Calculated properties

[GGA-PBEsol] AgNO3 (R-3c), on the lattice of NaNO3: theoretical lowest direct band-gap energy E_dir = 1.617 eV
[GGA-PBE] zinc-blende indium phosphide: arithmetic mean of the Voigt and Reuss shear moduli = 31.43 GPa, isotropic Young's modulus in the Voigt–Reuss–Hill (VRH) scheme = 80.22 GPa, elastic modulus C11 = 87.16 GPa, elastic modulus C12 = 46.01 GPa, elastic modulus C44 = 41.75 GPa, ν_VRH = 0.276; vs observed: shear modulus 34.3 GPa (isotropic average of measured elastic constants), Young's modulus 89 GPa, C11 102.2 GPa (zinc-blende, single crystal, 298 K, average of three measurements, ultrasound velocity), C12 58 GPa (cubic, single crystal, 298 K), C44 45.6 GPa (zincblende, 300 K), Poisson's ratio 0.36
[PET-OMAD-S (machine-learned potential)] Al4PAs3 (I-42m) (remark: without LO-TO splitting): highest Γ-point phonon frequency = 401 1/cm
[PBE+D3] CaMg2N2 (calcium magnesium nitride) (P-3m1): average electron effective mass = 0.20 m0